PET-OMat-S (machine-learned potential) predicts that KO3Br (space group R3m) (+3.6% biaxial strain in the (0001) plane, other dimensions held) (remark: doubtful: it relaxed to a cell whose proportions differ from the given one's by over 8%) has a ΔE vs. the undeformed cell of 5.919 meV per atom and a mean in-plane stress σ_∥ (positive = tensile) of 1.230 GPa.
DFT (PBEsol) predicts that Li₂CN₂ (space group I4/mmm) (under +3.6% shear between [100] and [001]) has a ΔE vs. the undeformed cell of 0.287 meV per atom and a tangential stress of 0.242 GPa.
DFT (r2SCAN) predicts that ordered Ta₀.₅Nb₀.₅N (space group P-6m2) has a lowest optical-branch frequency at the BZ center (negative for an imaginary mode) of 180.4 1/cm.
DFT (PBEsol) gives GaBP2 (space group P-4m2) (+1% biaxial strain in the (001) plane) a (001) out-of-plane strain of -0.641 %.
hybrid DFT (HSE06) gives In4SbP3 (space group P-43m) (remark: doubtful: it includes the strain energy of another functional's geometry) an excess enthalpy over a mechanical mixture of F-43m InP and F-43m InSb of 43.22 meV per atom.
DFT (PBEsol) gives LuH₂ (space group Fm-3m) (keeping the LaH₂ lattice) a θ_D^el of 264.5 K.
DFT (PBEsol) predicts that TiN (-1% [111] uniaxial strain) has a lattice parameter a of 4.197 Å, a crystal density of 5.558 g/cm3, a mean nearest-neighbour distance of 2.099 Å, a d_min(Ti–first shell) of 2.099 Å, a longest Ti–neighbour distance in the first coordination sphere of 2.099 Å and an average transverse strain of 0.265 %. When unstrained TiN (Fm-3m) is measured, a = 4.24 Å. When unstrained TiN (face-centred cubic, Fm-3m) is measured, the density is 5.43 g/cm³.
DFT (PBE) gives wurtzite ZnS a mean atomic volume of 20.2 A^3/atom. In the lab, it shows a volume of 19.81 Å³/atom (diffraction).
DFT (PBE) predicts that stishovite (SiO₂) (space group P4₂/mnm) has a CBM effective mass of 0.42 m_0. When SiO2 (amorphous) is measured, the electron mass is 0.5 m_e (film, tunnelling effective mass, thermally grown thin oxide, Fowler-Nordheim tunnelling).
EAM (force field) gives B2 CoAl (-2% [001] uniaxial strain) a ΔE vs. the undeformed cell of 2.751 meV per atom and a uniaxial tensile stress (negative in compression) of -4.080 GPa.
DFT (PBEsol) predicts that NiRu2Ga3 (space group P-3m1) has an enthalpy of formation of -0.38 eV/atom.
DFT (PBEsol) predicts that TiMo (space group Cmmm) has an intrinsic resistivity at 300 K of 16.8 μΩ cm.
DFT (PBEsol) gives Rb₄I₃F (space group Pm-3m) a CBM effective mass of 0.37 m_0.
DFT (LDA) predicts that Nowotny–Juza LiZnP has a mean atomic volume of 14.6 A^3/atom. In experiments on it, the volume is 16.08 Å³/atom (diffraction).
hybrid DFT (HSE06) predicts that RbLaS2 (space group R-3m) has a calculated energy gap of 3.49 eV. Experiment gives RbLaS2 (R-3m) a band gap of 3.84 eV (doped, band edge in photoluminescence excitation).
Stillinger-Weber (force field) predicts that CdTe (+1% (001) biaxial strain) has a mean atomic volume of 34.8 A^3/atom. Measurements on unstrained CdTe (F-43m) find a volume of 34.01 Å³/atom (diffraction).
TASK predicts that KZnSb (space group P-6m2) (+3% (0001) biaxial strain) has a calculated direct band gap of 1.209 eV.
DFT (PBEsol) predicts that MgCu₂Ge (space group Fm-3m) has an enthalpy of formation of -0.04 eV/atom.
LAK gives Ge a mean atomic volume of 24.3 A^3/atom. When it is measured, the volume is 22.63 Å³/atom (diffraction).
DFT (PBEsol) gives PtAu (space group P4/mmm) a direction-averaged ρλ of 7.244 10⁻¹⁶ Ω m², a ρλ perpendicular to the c-axis of 6.710 10⁻¹⁶ Ω m², a ρ × λ parallel to the c axis of 8.616 10⁻¹⁶ Ω m², an isotropic Poisson ratio (VRH) of 0.419, a longitudinal wave speed c_L in a polycrystal of 3.692 km s⁻¹ and a polycrystalline transverse sound velocity of 1.377 km s⁻¹.
AM05 gives TaMo₃ (space group Cmmm) a mean atomic volume of 15.8 A^3/atom.
DFT (PBEsol) gives InAuPdSn (space group P3m1) an enthalpy of formation of -0.37 eV/atom.
DFT (PBEsol) predicts that NbCu₂Ir (space group P4/mmm) has a lowest optical-branch frequency at the BZ center (negative for an imaginary mode) of 126.2 1/cm, an e-ph resistivity at 300 K (I ∥ ab) of 26.23 μΩ cm, a phonon-induced electrical resistivity in the c direction at 300 K of 60.11 μΩ cm, an e-ph coupling constant of 0.815 and a mean free path of electrons at 300 K of 2.469 nm.
PET-OMAD-S (machine-learned potential) predicts that matlockite-type SrFBr (space group P4/nmm) (remark: without LO-TO splitting) has a maximum zone-center phonon frequency (no LO-TO splitting) of 282 1/cm.
DFT (PBEsol) gives BAlP₂ (space group P-4m2) (remark: without LO-TO splitting) a maximum zone-center phonon frequency (no LO-TO splitting) of 666 1/cm.
DFT (LDA) predicts that beta-LuBO₃ has a calculated direct band gap of 5.319 eV.
rigid-ion Morse (force field) gives rutile SnO2 (space group P42/mnm) (-0.75% biaxial strain in the (001) plane) a mean atomic volume of 11.8 A^3/atom. Experimentally, unstrained SnO2 (P42/mnm) has a volume of 11.91 Å³/atom (diffraction).
DFT (PBEsol) gives InN (+2.4% [11-20] uniaxial strain) an incompressibility of 130 GPa. In the lab, unstrained InN (wurtzite, P63mc) shows a bulk modulus of 139 GPa (X-ray).
DFT (r2SCAN) predicts that TiHfCO (space group P4/mmm) has an incompressibility of 251 GPa.
DFT (r2SCAN) gives SrAlSiH (space group P3m1) (-0.75% (0001) biaxial strain) a mean atomic volume of 18.9 A^3/atom.
DFT (PBEsol) predicts that rock-salt ZrN (space group Fm-3m) (-3% (001) biaxial strain) has a ρλ perpendicular to the c-axis of 6.203 10⁻¹⁶ Ω m², a ρ × λ parallel to the c axis of 6.698 10⁻¹⁶ Ω m², a ΔE vs. the undeformed cell of 48.27 meV per atom and a mean in-plane stress σ_∥ (positive = tensile) of -23.83 GPa.
DFT (PBEsol) gives HfZr₃Ni₄Sn₄ (space group P-43m) a longitudinal wave speed c_L in a polycrystal of 5.305 km s⁻¹, a polycrystalline transverse sound velocity of 3.052 km s⁻¹ and a θ_D^el of 381.2 K.